DFT results

* ordered Hg0.25Cd0.25Zn0.5S [#156]: DFT-PBEsol lattice constant a 3.940 Å, lattice constant c 13.09 Å
* In4Te3 [R-3m], Cl substituting for Te (site 2 of 2), 16.7% Cl: DFT-r2SCAN lattice constant a 4.364 Å, lattice constant c 39.89 Å, mean distance from the doped site to its 6 nearest neighbours 3.252 Å, change in volume per atom 2.048 %
* alpha-cristobalite SiO2 [P41212]: DFT (LDA) lattice constant a 4.958 Å, lattice constant c 6.882 Å; vs lab value: a = 4.97, c = 6.94 Å (low-cristobalite)
* Pt3TeSe5 [#8]: PBE+D3(BJ) lattice constant a 11.80 Å, lattice constant b 3.819 Å, lattice constant c 8.244 Å
* In6PAs3Sb2 [P3m1]: DFT-PBE lattice constant a 4.438 Å, lattice constant c 21.82 Å
* alpha-molybdenum(IV) telluride, biaxially strained by +1% in the (0001) plane: rev-vdW-DF2 lattice constant a 3.570 Å, lattice constant c 13.98 Å; vs lab value: unstrained MoTe2 (2H hexagonal, P63/mmc): a = 3.519, c = 13.963 Å (powder, 300 K, X-ray pair distribution function refinement)
* In4TeS3 [Pm]: DFT-PBE lattice constant a 5.085 Å, lattice constant b 4.125 Å, lattice constant c 10.93 Å, density 4.949 g/cm³, mean distance to the nearest neighbour 2.595 Å, mean distance from Te to its 3 nearest neighbours 2.861 Å
* beta-manganese(II) pyrovanadate: DFT-PBE lattice constant a 6.419 Å, lattice constant b 8.762 Å, lattice constant c 5.056 Å, density 3.870 g/cm³, mean distance to the nearest neighbour 1.806 Å, β of the conventional cell 102.3 °; vs lab value: a = 6.713, b = 8.725, c = 4.969 Å (beta, monoclinic, diffraction, on the paper's own axes), density = 3.8 g/cm³ (thortveitite type, X-ray)
* Cu3Sn [#194]: DFT-r2SCAN lattice constant a 5.536 Å, lattice constant c 4.240 Å
* ordered Zr0.5Ti0.5N [#123], oxygen replacing nitrogen (next to 2 Ti and 4 Zr), 1 out of 16: DFT-PBE lattice constant a 3.147 Å, lattice constant c 4.451 Å, mean distance from the doped site to its 6 nearest neighbours 2.312 Å, change in volume per atom 0.199 %
* RuGa3 [#136], lead replacing gallium (3-fold site), dopant: Pb, 4.17%: DFT-PBEsol lattice constant a 6.466 Å, lattice constant c 6.729 Å, mean distance from the doped site to its 3 nearest neighbours 2.655 Å, change in volume per atom 1.547 %
* ordered Mg0.4Zn0.6O [#119], fluorine replacing oxygen (next to 4 Mg), dopant: F, 20%: DFT-PBEsol lattice constant a 3.347 Å, lattice constant c 22.43 Å, mean distance from the doped site to its 4 nearest neighbours 2.131 Å, change in volume per atom 5.865 %
* ordered Sc0.5Al0.5N [#12], germanium replacing nitrogen (next to 4 Al and 2 Sc), 1 out of 16: DFT-PBEsol lattice constant a 10.29 Å, lattice constant b 3.069 Å, lattice constant c 5.402 Å, mean distance from the doped site to its 6 nearest neighbours 2.399 Å, change in volume per atom 6.848 %
* ZnGeN2 [R3m], under -0.8% of biaxial strain in the (0001) plane (on the ordered crystal's own axes): DFT-PBEsol lattice constant a 3.158 Å, lattice constant c 15.84 Å
* YRu3B2 [#191], phosphorus replacing boron, dopant: P, 25%: DFT-r2SCAN lattice constant a 5.566 Å, lattice constant c 3.070 Å, mean distance from the doped site to its 6 nearest neighbours 2.275 Å, change in volume per atom 4.816 %
* HfZrTiN3 [#44]: DFT-PBE lattice constant a 3.169 Å, lattice constant b 4.478 Å, lattice constant c 9.496 Å, density 8.864 g/cm³, mean distance to the nearest neighbour 2.211 Å, shortest distance between two atoms 2.197 Å
* CoFe [Cmmm]: DFT-PBE lattice constant a 2.829 Å, lattice constant b 4.046 Å, lattice constant c 4.004 Å, density 8.319 g/cm³, mean distance to the nearest neighbour 2.451 Å, shortest distance between two atoms 2.451 Å; vs lab value: CoFe (phase not stated): density = 8.3 g/cm³ (Permendur, nominal 50% Co)
* ordered Sc0.5In0.25Al0.25N [#12], strontium replacing scandium, 1 out of 8: DFT-PBE lattice constant a 10.45 Å, lattice constant b 3.225 Å, lattice constant c 5.581 Å, mean distance from the doped site to its 6 nearest neighbours 2.446 Å, change in volume per atom 3.432 %
* PdSbSe [P213]: DFT-PBEsol lattice constant a 6.313 Å, density 8.110 g/cm³, mean distance to the nearest neighbour 2.614 Å, shortest distance between two atoms 2.597 Å; vs lab value: a = 6.318 Å (single crystal, single-crystal X-ray diffraction), density = 8.09 g/cm³ (milotaite, calculated from X-ray cell)
* C [C2/m]: rev-vdW-DF2 lattice constant a 4.270 Å, lattice constant b 2.465 Å, lattice constant c 6.995 Å
* Ge2Sn [#164]: DFT-PBEsol lattice constant a 4.223 Å, lattice constant c 10.36 Å, density 5.478 g/cm³, mean distance to the nearest neighbour 2.513 Å, shortest distance between two atoms other than H 2.464 Å
* MgCuPI [#25], tellurium replacing phosphorus, dopant: Te, 25%: DFT-PBE lattice constant a 3.839 Å, lattice constant b 4.410 Å, lattice constant c 6.505 Å, mean distance from the doped site to its 4 nearest neighbours 2.707 Å, change in volume per atom 4.624 %
* ordered PbSn2Se1.5Te1.5 [#10], bismuth replacing tin (site 2 of 2), 1 out of 8: DFT-r2SCAN (remark: doubtful: the cells may differ in a second way, such as a distortion that only some of them made, so their differences needn't come from the stated change) lattice constant a 7.683 Å, lattice constant b 4.464 Å, lattice constant c 10.80 Å, mean distance from the doped site to its 6 nearest neighbours 3.096 Å, change in volume per atom 1.202 %
* PbSnSTe [#160], arsenic replacing tellurium, 1 out of 7: DFT-PBE lattice constant a 4.361 Å, lattice constant c 21.49 Å, mean distance from the doped site to its 6 nearest neighbours 3.011 Å, change in volume per atom -1.737 %
* Si2CGe [#160], boron replacing carbon, 1 out of 7: DFT-PBEsol (remark: doubtful) lattice constant a 3.420 Å, lattice constant c 17.91 Å, mean distance from the doped site to its 4 nearest neighbours 2.060 Å, change in volume per atom 2.128 %
* fcc calcium metal: DFT-PBEsol lattice constant a 5.456 Å, density 1.639 g/cm³, mean distance to the nearest neighbour 3.858 Å, mean distance from Ca to its 12 nearest neighbours 3.858 Å; vs lab value: a = 5.588 Å (α, cF4, 298 K), density = 1.55 g/cm³ (α, 300 K)
* ordered SnSSe0.5Te0.5 [#156], indium replacing tin (next to 3 S and 3 Se), 1 out of 8: PBE+D3(BJ) lattice constant a 3.799 Å, lattice constant c 11.82 Å, mean distance from the doped site to its 6 nearest neighbours 2.697 Å, change in volume per atom -1.612 %
* NiFe [#99], aluminum replacing iron (site 1 of 4), dopant: Al, 12.5%: DFT-PBE lattice constant a 2.526 Å, lattice constant c 14.27 Å, mean distance from the doped site to its 12 nearest neighbours 2.543 Å, change in volume per atom 0.725 %
* NiO (nickel monoxide) [#166], antimony replacing nickel, 1 out of 14: DFT-PBEsol lattice constant a 2.973 Å, lattice constant c 7.195 Å, mean distance from the doped site to its 6 nearest neighbours 2.264 Å, change in volume per atom 5.052 %
* chalcopyrite BeGeP2, aluminum replacing beryllium, 1 out of 8: DFT-PBEsol lattice constant a 5.218 Å, lattice constant c 10.41 Å, mean distance from the doped site to its 4 nearest neighbours 2.334 Å, change in volume per atom 1.802 %
* Ti4AlN3 [#194], oxygen replacing nitrogen (site 2 of 2), dopant: O, 5.56%: DFT-PBEsol lattice constant a 2.967 Å, lattice constant c 23.27 Å, mean distance from the doped site to its 6 nearest neighbours 2.185 Å, change in volume per atom 0.197 %
* TiS2 (titanium disulphide) [#164]: PBE+D3(BJ) lattice constant a 3.356 Å, lattice constant c 5.512 Å, density 3.458 g/cm³, mean distance to the nearest neighbour 2.408 Å, mean spacing of the layers 5.512 Å; vs lab value: a = 3.408, c = 5.701 Å (CdI2 type), density = 3.22 g/cm³ (approximate)